Calculated properties

| Formula | Space group | System | Method | Remark | Result | experimental value |
|---|---|---|---|---|---|---|
| Ba1 Ni10 Zr1 | P6/mmm | - | PET-OMat-S (machine-learned potential) | - | VRH shear modulus G 57.31 GPa; Young's modulus E in the Hill approximation 151.1 GPa; c11 203.5 GPa; c12 109.5 GPa; c13 92.53 GPa; c33 253.2 GPa | - |
| S3 Se1 Ta1 W1 | P3m1 | (0001) biaxial strain, ε = +1% | PBE+D3(BJ) | - | atomic volume 19.0 Å^3/atom | - |
| ordered Sn1.5Ge1.5N4 | Pm | (001) biaxial strain, ε = +2.25% | DFT-PBEsol | - | electron effective mass 0.15 m_0 | - |
| Al2SeS | Pmn21 | - | DFT-PBEsol | without LO-TO splitting | highest Γ-point phonon frequency 467 cm-1 | - |
| BaSrMn2O6 | P-6m2 | - | DFT-PBE | not the ground state | E_f -2.27 eV/atom | - |
| Mg3H4O5 | P-3m1 | +1% uniaxial strain along [1-100] | r2SCAN+D3(BJ) | - | mean lateral strain ε_lat -0.196 % | - |
| wurtzite MgO | P6_3mc | (11-20) biaxial strain, ε = -1.5% | rigid-ion Morse (force field) | - | atomic volume 11.9 Å^3/atom | unstrained MgO (Fm-3m): volume 9.34 Å³/atom (diffraction) |
| NbAsO5 | P4/nmm | -1% uniaxial strain along [110] | MACE-MPA-0+D3(BJ) (machine-learned potential) | - | atomic volume 13.4 Å^3/atom | - |
| Ga5AlN6 | Cm | - | PET-OMAD-S (machine-learned potential) | - | K0 185 GPa | - |
| ordered Hf0.4Zr0.6N | R-3m | (0001) biaxial strain, ε = -3% | PET-MAD-S 1.6 (machine-learned potential) | - | energy relative to the unstrained structure 24.59 meV atom⁻¹; mean in-plane stress (negative in compression) -11.19 GPa | - |
| Bi4 Pt1 | P4/nbm | strained +3.6% in shear between [110] and [001] | PET-OMat-S (machine-learned potential) | - | energy relative to the unstrained structure 0.937 meV atom⁻¹; shear stress 0.301 GPa | - |
| K1 Mn1 O4 Ti1 | Pmc2_1 | - | PBE+U | - | lattice constant a 2.947 angstrom; b lattice parameter 11.34 angstrom; cell parameter along the c axis 10.61 angstrom | - |
| RbKMnO2 | C2/c | - | PBE+U | - | lattice constant a 6.383 angstrom; b lattice parameter 11.96 angstrom; cell parameter along the c axis 5.688 angstrom; β angle of the conventional unit cell 107.1 degrees | - |
| 3R-AgInO2 | - | - | r2SCAN+rVV10 | - | theoretical band gap 0.70 eV | band gap 2.0 eV |
| tetragonal GeO2 | - | - | r2SCAN+rVV10 | - | theoretical band gap 2.17 eV | optical gap 5.35 eV (rutile, direct-allowed transition) |
| Ag4 Bi3 Sb1 | P-6m2 | - | DFT-r2SCAN | - | mean density of states in a window of roughly ±0.2 eV centred on EF 0.429 states/eV per atom | - |
| Ga2 N1 P1 | P3m1 | +1.2% uniaxial strain parallel to [0001] | PET-MAD-S 1.6 (machine-learned potential) | - | atomic volume 15.7 Å^3/atom | - |
| Co2 Rh1 Ru1 | R-3m | - | DFT-PBE | - | mean density of states in a window of roughly ±0.2 eV centred on EF 1.375 states/eV per atom; average vF 3.516 10⁵ m/s; electron spin polarization in an energy window around EF -16.09 %; maximum local spin moment 1.300 μ_B | - |
| C1 Si1 Ta1 V1 | R3m | - | DFT-PBE | - | E_f -0.40 eV/atom | - |
| Br1 Nb1 Sb1 | P3m1 | - | r2SCAN+rVV10 | - | mean density of states in a window of roughly ±0.2 eV centred on EF 0.618 states/eV per atom; average vF 3.844 10⁵ m/s | - |
| Mo1 Pt1 S4 | P-6m2 | -0.8% uniaxial strain parallel to [11-20] | PBE+D3(BJ) | - | theoretical band gap 0.00 eV | - |
| ordered Hf0.5Zr0.5O2 | Pc | - | DFT-r2SCAN | - | theoretical minimum direct energy gap 4.818 eV | - |
| Ge1 Sb2 Se2 Te2 | - | nanosheet, biaxially strained in plane by +2.4% | HSE06@PBE | doubtful | ionization potential (IP) 6.22 eV | - |
| Hf2ZrVO8 | Pmm2 | - | revTPSS | - | maximum local spin moment 1.048 μ_B | - |